First-principles data

1. Y4InSe3 (I4/mmm), (100) surface, 11.6 Å film: hybrid DFT (HSE06) calculated energy gap 0.00 eV
2. Fe₃Al (P4/mmm), Mn on the Fe site (Mn_Fe) (next to 2 Al and 12 Fe), 1/24 substitution: SevenNet-0 (machine-learned potential) (remark: doubtful: it relaxed to a cell whose proportions differ from the given one's by over 8%) energy of substitution -0.07 eV
3. Hf₃Ge₂ (P4/mbm), Ru on the Ge site (Ru_Ge), 1/12 substitution: DFT (PBEsol) DOS within ~0.4 eV of EF 0.686 states/eV per atom
4. La3ScCo4Ge2Si2 (I4mm): DFT (PBEsol) (remark: doubtful: it relaxed to a cell whose proportions differ from the given one's by over 8%) longitudinal wave speed cL in a polycrystal 4.097 km/s, aggregate shear-wave velocity VS 2.200 km/s, Debye temperature derived from elastic moduli 276.7 K
5. ordered Cd₀.₆Hg₀.₄S (Imm2): DFT (r2SCAN) effective mass of electrons 0.09 mₑ
6. In₂S₂Se, Sb on the Se site (Sb_Se) in a sheet, 25% Sb doping: MS0 (remark: doubtful) electron work function 6.05 eV
7. BaMg₃La₂ (P4/mmm): PET-MAD-S 1.6 (machine-learned potential) cell volume per atom 34.6 Å³ per atom
8. Sn₂ZrF₈ (C2/m), Bi on the Sn site (Bi_Sn), 1/6 substitution: DD-RSH-CAM (remark: doubtful) calculated largest energy gap near the Fermi level 4.035 eV
9. PdAuAgIn (I4̄m2): vdW-DF3-opt2 DOS within ~0.4 eV of EF 0.361 states/eV per atom
10. TaVO₅ (P4/n), W on the Ta site (W_Ta), 1/4 substitution: DFT (r2SCAN) total magnetic moment per cell 0.996 Bohr magnetons, largest atomic spin magnetic moment 0.152 Bohr magnetons
11. DyAgPb (P6₃mc): mBEEF DOS within ~0.2 eV of EF 1.758 states/eV per atom, spin polarization around the Fermi energy -87.36 %, largest atomic spin magnetic moment 4.427 Bohr magnetons
12. Ru4Ni (Immm): PET-OMat-S (machine-learned potential) cell volume per atom 13.3 Å³ per atom
13. Au₃Cu₂(001) (C2/m), film thickness 4.5 Å: HSE03+SOC (remark: doubtful: it includes the strain energy of another functional's geometry) γ_surf 1.17 J m⁻²; vs measured: Cu0.4Au0.6 (alloy): mean surface energy = 0.91 J/m² (1123 K)
14. Fe₃Al₂(010) (Fdd2), film thickness 6.1 Å: MACE-MPA-0 (machine-learned potential) (remark: doubtful: the cells may differ in a second way, such as a distortion that only some of them made, so their differences needn't come from the stated change) γ_surf 1.82 J m⁻²
15. Nb2Co5Ir (I4/mmm): r²SCAN+rVV10 cell volume per atom 12.2 Å³ per atom
16. NiV₂O₆ (Amm2): r²SCAN+rVV10 cell volume per atom 14.0 Å³ per atom; vs measured: NiV2O6 (P-1): volume = 10.88 Å³/atom (diffraction)
17. Ca₂Pd₄InSb₃ (P4̄m2), neutral Pd-on-Ca antisite defect (Pd_Ca), 30 atoms per supercell, pure elements as reference: DFT (PBEsol) ΔEf 3.07 eV
18. SrGaAlSe₄(101) (P4/nbm), film thickness 12.0 Å: hybrid DFT (HSE06) conduction band minimum below the vacuum level 3.51 eV
19. PtNi₅Al₆ (Pmmm): hybrid DFT (HSE06) DOS within ~0.4 eV of EF 0.298 states/eV per atom
20. MoRu₆(100) (C2/m), film thickness 8.4 Å: r²SCAN+SOC electron work function 4.38 eV
21. La₂Pd₂Te(100) (P4/mbm), film thickness 7.8 Å: DFT (PBEsol) mean NN distance 2.868 Å, vertical distance between the film's topmost and bottommost nuclei 6.079 Å, shortest interatomic contact 2.716 Å
22. HfSe3 (P21/m), Ni substituting for Se (site 1 of 3), 1 in 24: hybrid DFT (HSE06) (remark: doubtful: it includes the strain energy of another functional's geometry) energy of substitution 0.83 eV
23. Ti3Ni3PtBi4 (Cm): SevenNet-0+D3(BJ) (machine-learned potential) compression modulus 110 GPa
24. BaV₂F₆ (P3̄1m): DFT (PBEsol) (remark: not the ground state) largest atomic spin magnetic moment 2.365 Bohr magnetons